Benchmark for CdC12N2H10Br2 (P-1)

Volume: measured: 11.89 Å³/atom (295 K, diffraction) | calculated: r²SCAN+rVV10 11.31 Å³/atom